Computed values

PBE+D4 gives ordered Cd$_{0.2}$Zn$_{0.8}$S in I-4m2, no. 119 a harmonic mean of the directional hole effective masses of 0.354 m₀.
PBEsol gives ordered CdSe$_{0.2}$Te$_{0.8}$ in I4/mmm, no. 139 a volume of 26 A^3/atom.
PBE predicts that rock-salt NaBr in Fm-3m, no. 225 (pressure: 1.5 GPa) has a harmonic mean of the directional hole effective masses of 0.932 m₀.
PET-OMAD-S (machine-learned potential) predicts that Ge4 Nb1 Sc1 in F222, no. 22 has a bulk modulus of 114 GPa.
r²SCAN+rVV10 predicts that Ge1 Si1 V1 in F222, no. 22 has a volume of 13 A^3/atom.
When GeO2 (P42/mnm) is measured, the band gap is 4.68 eV (rutile, 10 K, optical absorption). r²SCAN predicts that rutile GeO$_{2}$ has a calculated E$_{g}$ (direct) of 2.402 eV.
Measurements on InN (Fm-3m) find a bulk modulus of 163 GPa (rock-salt, high-pressure phase, zero-pressure value, energy-dispersive XRD). GFN1-xTB (tight binding) predicts that rock-salt InN in Fm-3m has a bulk modulus of 127 GPa.
PBE+U predicts that Cr2 Mn1 O9 Sr3 in P6$_{3}$/mmc, no. 194 has a formation energy from the elements of -2.5 eV/atom.
PBE gives Fe1 Ni1 O4 Zn1 in Imma, no. 74 ((100)-plane biaxial strain: -1%) a magnetization M of 0.0 μ_B/atom.
When SiO2 (P42/mnm) is measured, the optical gap is 8.75 eV (single crystal, 290 K, optical absorption threshold). PBE gives low quartz (SiO$_{2}$) a calculated E$_{g}$ (direct) of 6.004 eV.
rSCAN predicts that Nb1 Re1 S4 in P-6m2, no. 187 has a mean density of states in a window of roughly ±0.2 eV centred on E$_{F}$ of 0.697 states/eV per atom.
PET-MAD-S 1.6+D3(BJ) (machine-learned potential) predicts that ordered W$_{0.5}$Mo$_{0.5}$O$_{2}$ in P-6m2, no. 187 has a G$_{VRH}$ of 61.96 GPa, a Young's modulus (Voigt–Reuss–Hill average) of 151.4 GPa, a C11 of 485.2 GPa, a C12 of 126.4 GPa, a C13 of 2.74 GPa and a C33 of 44.73 GPa.
PBEsol gives D022 TaAl$_{3}$ in I4/mmm, no. 139 (uniaxial strain ∥ [110]: +1%) (remark: without LO-TO splitting) an ω$_{max}$(Γ) of 363 cm-1.
PBE predicts that C4 Hf1 Ta3 in Pm-3m, no. 221 has a length of lattice vector a of 4.513 Å, a mass density of 13.90 g cm⁻³, an average nearest-neighbor distance ⟨d$_{NN}$⟩ of 2.257 Å, a min. Hf–1NN distance of 2.257 Å and a distance from Hf to its farthest first-shell neighbor of 2.257 Å.
r²SCAN gives F2 H1 In1 in P4/mmm, no. 123 a m$_{e}$* of 0.32 m₀.
PBE predicts that Ba4 O6 Pd1 in R-3c, no. 167 ((10-10)-plane biaxial strain: +0.8%) has a calculated E$_{g}$ (direct) of 1.245 eV.
PBE+U predicts that ScFe7O12 in Cm has a volume of 11 A^3/atom.
PBE predicts that wurtzite Si$_{0.5}$Ge$_{0.5}$ has a volume of 22 A^3/atom.
PBE0 predicts that Si2GeSn in Pmm2 (+1% uniaxial strain along [001]) (remark: doubtful: the step to a band edge, which was taken from another method's bands, may not hold here) has a calculated band-gap energy of 1.3 eV.
HSE06@PBE gives Ga2 In1 P3 in P3m1, no. 156 ((0001)-plane biaxial strain: +0.5%) a calculated E$_{g}$ (direct) of 1.785 eV.
Measurements on Ge1 Mg1 N2 (Pna21) find a band gap of 4.28 eV (film, optical transmittance). GW (G₀W₀@PBE) gives Ge1 Mg1 N2 in P3m1, no. 156 (shear strain of +4.5% between the [1-100] and [0001] directions) a calculated band-gap energy of 1.3 eV.
PBE predicts that La1 Na1 O6 Ti2 in P4/mmm, no. 123 (remark: without LO-TO splitting) has an ω$_{max}$(Γ) of 749 cm-1.
PBE gives Ge1 In2 O7 Si1 in Cm, no. 8 ((001)-plane biaxial strain: +1.2%) a length of lattice vector a of 6.802 Å, a b-axis length of 8.970 Å, a c of 4.840 Å, a mass density of 5.110 g cm⁻³, an average nearest-neighbor distance ⟨d$_{NN}$⟩ of 1.777 Å and a min. Ge–1NN distance of 1.751 Å.
PET-OMat-S (machine-learned potential) predicts that CrMoCN in R3m (remark: without LO-TO splitting) has an ω$_{max}$(Γ) of 677 cm-1.
PBE gives Sc1 Si4 Zr3 in Imm2, no. 44 ((001)-plane biaxial strain: +3%) a mean density of states in a window of roughly ±0.2 eV centred on E$_{F}$ of 0.506 states/eV per atom, a strain energy per atom of 26.08 meV per atom and a mean in-plane normal stress in the tension-positive convention of 7.593 GPa.
PBE gives V6CN2 in P312 a calculated band-gap energy of 0.0 eV.
Vashishta (force field) predicts that C1 Si1 in P3m1, no. 156 (shear strain of +3.38% between the [0001] and [1-100] directions) has a strain energy per atom of 4.546 meV per atom and a shear stress of 4.128 GPa.
LDA gives O6 Pb2 Sn1 Zr1 in Amm2, no. 38 a calculated band-gap energy of 2.3 eV.
PBEsol predicts that B2 YZn ((111)-plane biaxial strain: -1%) has a mean density of states in a window of roughly ±0.2 eV centred on E$_{F}$ of 1.158 states/eV per atom, a ⟨v$_{F}$⟩ of 2.835 10⁵ m/s, a strain energy per atom of 2.121 meV per atom and a mean in-plane normal stress in the tension-positive convention of -1.430 GPa.
PBEsol gives ordered Ga$_{0.5}$Al$_{0.5}$BN$_{2}$ in P3m1, no. 156 ((0001)-plane biaxial strain: -0.75%) a m$_{e}$* of 0.74 m₀.
LDA gives a nanosheet of Bi2 S3 an ionization potential (IP) of 6.5 eV.
r²SCAN predicts that 1T-PtS$_{2}$ (with the lattice vectors of PtSe$_{2}$) has a calculated E$_{g}$ (direct) of 0.653 eV.